ordered InSe0.5S0.5 (Pm), ultrathin sheet, 2-layer by DFT-HSE06 → electron affinity χ 4.2 eV
ZrTaS4 (P2/m) by DFT (LDA) → density of states N(E) averaged over approximately E_F ± 0.4 eV 0.352 states/eV per atom
Fe3Co2Ni (P4/mmm) by DFT-r2SCAN → density of states N(E) averaged over approximately E_F ± 0.4 eV 0.742 states/eV per atom, spin polarisation in the vicinity of the Fermi level -64.07 %, max. atomic spin moment m_s 2.997 μB
SnTiSrBaO6 (Pmm2) by DFT-PBE → conduction-band effective mass 0.56 m₀
CaV2O6 (C2/m), (110) surface, 13.7 Å film by DFT (LDA) → theoretical lowest direct bandgap 2.532 eV
PtSTe (P3m1), (11-20) face, 9.6 Å thick layer by DFT-PBE → WF 5.0 eV
InSbSTe2 (R3m), ultrathin sheet, layer count 1 by HSE06@PBE (remark: doubtful) → electron affinity χ 4.7 eV
Fe3Ni2, (0001) film, about 8 Å thick ({111} on the underlying cubic axes), with Ru for the outermost Fe by DFT-PBE → spin polarisation in the vicinity of the Fermi level -45.42 %, max. atomic spin moment m_s 2.761 μB
NiMnP (Pnma), (010) face, 6.9 Å thick layer by PET-OMat-S (machine-learned potential) → E_surf 1.7 J/m^2
Sn2Pb5S4Se3 (C2), As on the S site (site 1 of 4), on 1 of 8 sublattice sites by DFT-r2SCAN (remark: doubtful: it includes the strain energy of another functional's geometry) → energy of substitution 1.2 eV
ordered AlP0.75As0.25 (R3m), (11-20) face, 9.8 Å thick layer by DFT-PBE → E_surf 0.8 J/m^2
antifluorite SnMg2, (111) face, 3.9 Å thick layer by PBEsol+D3(BJ) → theoretical lowest direct bandgap 0.807 eV [measured: bulk SnMg2 (Fm-3m): smallest direct gap 1.2 eV]
Ni3CoSi8 (Pm-3m), Al on the Si site, 6.25% Al-doped by DFT (LDA) → density of states N(E) averaged over approximately E_F ± 0.4 eV 0.176 states/eV per atom
Cd2Zn3S4Se (Cm), Br substituting for S (site 4 of 4), 1 in 12 by DFT-PBE → energy of substitution 1.2 eV
TaAs (I4_1md) by DFT-PBEsol → a-axis lattice constant 3.432 Å, unit-cell parameter c 11.60 Å [measured: a = 3.433, c = 11.633 Å (tetragonal I4_1md, 80 K, synchrotron powder XRD)]
WS2 (P6_3/mmc), ultrathin sheet, 2-layer by optB88-vdW → ionization potential 5.6 eV [measured: WS2 (R3m): ionisation energy 5.74 eV (film, 1 layer)]
ordered ZnS0.8Se0.2 (Imm2) by Stillinger-Weber (force field) → shear modulus (VRH average) 28.04 GPa, Young's modulus E in the Hill approximation 75.47 GPa, max. Γ phonon freq. (computed cell) 464.0 cm⁻¹, isotropic Poisson ratio (VRH) 0.346, longitudinal acoustic velocity (polycrystalline average) 5.244 km/s, transverse elastic wave velocity in the polycrystal 2.547 km/s
orthorhombic InAgS2 by DFT (LDA) (remark: doubtful: it includes the strain energy of another functional's geometry) → ΔH_f -0.5 eV per atom
ordered NiGe0.5Si0.5 (Pmc2_1) by DFT-PBE → density of states N(E) averaged over approximately E_F ± 0.2 eV 0.282 states/eV per atom
TiZrHfN3 (Imm2), (010) face, 8.9 Å thick layer by DFT-PBEsol → avg. NN distance r_NN 2.127 Å, film thickness (nucleus to nucleus) 6.775 Å, shortest interatomic distance d_min 2.039 Å
SnO (Pmn2_1), ultrathin sheet, 3-layer by DFT (LDA) → electron affinity χ 3.6 eV [measured: SnO (P4/nmm): electron affinity 3.8 eV (printed film about 4 nm thick, UPS)]
ScLa3 (Imm2), (100) face, 5.4 Å thick layer by DFT-PBEsol → E_surf 1.0 J/m^2
AuLiS (Fddd), neutral vacancy on the Li sublattice, 24-atom cell, μ_i = μ_i(pure element) by DFT-PBE → E_form 2.6 eV
BiSbTe3 (C2/m), sheet, 2 layers by PBE+D3(BJ) → theoretical E_gap 0.5 eV